{"compound": "Mg2N", "space_group": "#166", "method": "r2SCAN", "electronic DOS in a window of about ±0.2 eV centered on the Fermi energy [states/eV per atom]": 0.246, "average vF [10⁵ m/s]": 6.221}
{"compound": "Pt7Cu", "space_group": "#225", "system": "at p = 2.5 GPa", "method": "GFN1-xTB (tight binding)", "atomic volume [Å³ per atom]": 16.6, "expt.": "Pt7Cu (Fm-3m) at ambient pressure: volume 14.77 Å³/atom (diffraction)"}
{"compound": "LaNi2TaO6", "space_group": "R3", "method": "CHGNet 0.3.0 (machine-learned potential)", "GH [GPa]": 41.15, "VRH Young's modulus [GPa]": 110.8, "elastic tensor component C11 [GPa]": 192.4, "elastic tensor component C12 [GPa]": 108.1, "elastic tensor component C13 [GPa]": 85.72, "elastic tensor component C33 [GPa]": 152.9}
{"compound": "Sc2Ni3Cu3", "space_group": "#155", "method": "AM05", "atomic volume [Å³ per atom]": 13.1}
{"compound": "Mo5Ni2", "space_group": "C2/m", "system": "at 9 GPa", "method": "CHGNet 0.3.0 (machine-learned potential)", "remark": "doubtful: it relaxed to a cell whose proportions differ from the given one's by over 8%", "atomic volume [Å³ per atom]": 13.9}
{"compound": "SnBiTe3", "space_group": "#148", "method": "HSE06+D3(BJ)", "remark": "doubtful: it includes the strain energy of another functional's geometry", "formation enthalpy [eV atom⁻¹]": -0.17}
{"compound": "Nb2Ga", "space_group": "I4/mmm", "method": "r2SCAN", "elastic tensor component C13 [GPa]": 113.4, "elastic tensor component C33 [GPa]": 276.4, "elastic tensor component C44 [GPa]": 57.93, "Poisson's ratio (Voigt–Reuss–Hill average)": 0.325, "longitudinal wave velocity of the polycrystalline aggregate [km/s]": 5.573, "speed of sound (shear waves, polycrystal) [km/s]": 2.839}
{"compound": "LuI3", "space_group": "#176", "system": "shear strain of +1.8% between the [0001] and [11-20] directions", "method": "v2-sregTM", "calculated energy band gap [eV]": 2.49, "expt.": "unstrained LuI3 (R-3): band gap 4.2 eV"}
{"compound": "Nb2Mo5", "space_group": "I4/mmm", "system": "+0.8% uniaxial strain along [110]", "method": "HSE06", "electronic DOS in a window of about ±0.2 eV centered on the Fermi energy [states/eV per atom]": 0.399}
{"compound": "Eu2STe", "space_group": "#123", "system": "+3% strain applied along the [100] axis", "method": "PBEsol", "net magnetic moment μ [μB/atom]": 3.48}
{"compound": "CrGaF6", "space_group": "#148", "method": "PBEsol", "elastic tensor component C44 [GPa]": 66.96, "largest single-site spin moment (m_max) [μ_B]": 2.795, "MCA energy (positive for easy-axis anisotropy) [meV/atom]": -0.003, "MAE per unit volume (positive for easy-axis anisotropy) [MJ/m³]": -0.034, "mL (most magnetic element) [μ_B]": -0.040, "Poisson's ratio (Voigt–Reuss–Hill average)": 0.095}
{"compound": "Mn2SbBi", "space_group": "#166", "system": "with the lattice vectors of Sc2SbBi", "method": "PBEsol", "calculated energy band gap [eV]": 0.00}
{"compound": "Ca2NiPdO6", "space_group": "#148", "system": "R-3-ordered, unlike-pair fraction 100%", "method": "PBEsol", "atomic volume [Å³ per atom]": 11.8}
{"compound": "MnCr", "space_group": "#129", "method": "RPA@PBEsol", "remark": "doubtful: it includes the strain energy of another functional's geometry", "formation enthalpy [eV atom⁻¹]": 0.09}
{"compound": "Ni3Au", "space_group": "#139", "method": "EAM (force field)", "atomic volume [Å³ per atom]": 12.4}
{"compound": "SrNb2S6", "space_group": "#162", "method": "vdW-DF-cx", "calculated energy band gap [eV]": 0.79}
{"compound": "FeF2", "space_group": "#139", "method": "PBEsol", "electronic DOS in a window of about ±0.4 eV centered on the Fermi energy [states/eV per atom]": 0.921, "largest single-site spin moment (m_max) [μ_B]": 3.571, "expt.": "FeF2 (rutile, P42/mnm): ordered moment 3.93 μB (single crystal, for Fe, high-energy nonresonant magnetic x-ray diffraction)"}
{"compound": "Zr2FeSi2", "space_group": "#12", "method": "PET-OMat-S (machine-learned potential)", "bulk elastic modulus [GPa]": 156}
{"compound": "K2GeI6", "space_group": "#87", "method": "SevenNet-l3i5 (machine-learned potential)", "remark": "doubtful: the cell is unstable against strain in DFT", "GH [GPa]": 2.37, "VRH Young's modulus [GPa]": 6.49, "elastic tensor component C11 [GPa]": 10.95, "elastic tensor component C12 [GPa]": 5.42, "elastic tensor component C13 [GPa]": 7.46, "elastic tensor component C33 [GPa]": 15.37}
{"compound": "Cs2NpCl6", "space_group": "Fm-3m", "method": "MACE-MPA-0+D3(BJ) (machine-learned potential)", "formation enthalpy [eV atom⁻¹]": -2.07, "expt.": "Cs2NpCl6 (P-3m1): formation enthalpy -2.2758 eV/atom (298.15 K)"}
{"compound": "V5Mo", "space_group": "#164", "method": "r²SCAN+SOC", "atomic volume [Å³ per atom]": 13.6}
{"compound": "CsSbN2", "space_group": "#227", "method": "PET-OMat-S (machine-learned potential)", "min. optical phonon freq. at Γ (imag. as negative) [cm^-1]": -207.9}
{"compound": "NbReS3Se", "space_group": "#156", "method": "r2SCAN", "remark": "doubtful: it includes the strain energy of another functional's geometry", "formation enthalpy [eV atom⁻¹]": -0.66}
{"compound": "Hf5IrGa2", "space_group": "I4/mmm", "method": "HSE06", "elastic tensor component C33 [GPa]": 156.1, "elastic tensor component C44 [GPa]": 82.18, "Poisson's ratio (Voigt–Reuss–Hill average)": 0.315, "longitudinal wave velocity of the polycrystalline aggregate [km/s]": 3.919, "speed of sound (shear waves, polycrystal) [km/s]": 2.039, "Debye characteristic temperature from elastic data [K]": 255.5}
{"compound": "Mn2STe", "space_group": "#122", "method": "TASK", "remark": "not the ground state", "net magnetic moment μ [μB/atom]": 2.50}
{"compound": "Ti5NbNi6", "space_group": "#71", "method": "BEEF-vdW", "atomic volume [Å³ per atom]": 13.8}
{"compound": "C3H20Cl2N2O5Pt", "space_group": "#2", "system": "at p = 1.5 GPa", "method": "r²SCAN+rVV10", "calculated smallest valence-to-conduction band gap at the same k-point [eV]": 2.360}
{"compound": "Cr4AgZnSe8", "space_group": "F-43m", "method": "r2SCAN", "lattice parameter a [angstrom]": 10.61, "ρ_calc [g/cm3]": 5.636, "mean nearest-neighbour (NN) spacing [angstrom]": 2.498}
{"compound": "Pd3Ag2", "space_group": "#123", "system": "(001) in-plane biaxial strain of +2%", "method": "HSE06", "atomic volume [Å³ per atom]": 16.1}
{"compound": "Sr2Ni4Si3", "space_group": "#119", "system": "with the lattice vectors of Sr2Pt4Si3", "method": "PBEsol", "remark": "doubtful", "electronic DOS in a window of about ±0.2 eV centered on the Fermi energy [states/eV per atom]": 0.804}
{"compound": "RbKNaSb", "space_group": "#187", "method": "r2SCAN", "harmonic mean of the directional hole effective masses [m₀]": 0.790}
{"compound": "TiAuAl", "space_group": "P63/mmc", "method": "r²SCAN+SOC", "atomic volume [Å³ per atom]": 16.1}